r2SCAN+D4 run on ClN3S4 (Fmm2) finished: volume = 20.6 Å³/atom
r²SCAN run on BLu (Fm-3m) finished: volume = 17.1 Å³/atom
r2SCAN+rVV10 run on NaO3Os (R-3) finished: volume = 12.3 Å³/atom
r2SCAN+U run on CoCsO2 (Ima2) finished: volume = 18.0 Å³/atom
r2SCAN+rVV10 run on Br5Na4Tl (Immm) finished: volume = 28.1 Å³/atom
r²SCAN run on high-temperature barium germanate finished: volume = 17.1 Å³/atom
r2SCAN+U run on Ca2CrO6Sb (R3) finished: volume = 12.6 Å³/atom
r2SCAN+rVV10 run on AsMnTi (P-62m) finished: volume = 14.5 Å³/atom
r²SCAN run on Fe2Ir4PtZr (I4/mmm) finished: volume = 14.5 Å³/atom
r²SCAN run on CrTiF5 (C2/c) finished: volume = 13.8 Å³/atom
r2SCAN+D4 run on α-tetraphosphorus pentasulfide finished: volume = 24.6 Å³/atom [measured: P4S5 (P21/m): volume 23.20 Å³/atom (diffraction)]
r²SCAN run on Rh11Pt7B2 (Pm) finished: volume = 13.6 Å³/atom
r²SCAN run on IrPSe (P21/c), no spin finished: volume = 16.5 Å³/atom
GGA-PBE run on BGe3Ta3V2 (P6_3/mcm) finished: volume = 14.3 Å³/atom
r2SCAN+rVV10 run on CsAuF4 (cesium tetrafluoroaurate) (Immm) finished: volume = 18.0 Å³/atom
GGA-PBE run on AgAuF8 (C2/m) finished: volume = 17.3 Å³/atom
GGA-PBE run on BeIr (P2_13) finished: volume = 11.5 Å³/atom
GGA-PBE run on KS2V (I-42d) finished: volume = 26.9 Å³/atom
r²SCAN run on AgGdSe2 (I4_1md) finished: volume = 25.2 Å³/atom
r²SCAN run on MgCd2 (P-62m), no spin finished: volume = 21.2 Å³/atom
r²SCAN run on Pb2(BO3)I (P321) finished: volume = 22.8 Å³/atom
r2SCAN+rVV10 run on KLaO4V (P2_1/m) finished: volume = 17.4 Å³/atom
HSE run on FLu3O4 (R-3m) finished: volume = 13.3 Å³/atom
r²SCAN run on Ta2Co5Ir (P4/mmm) finished: volume = 12.5 Å³/atom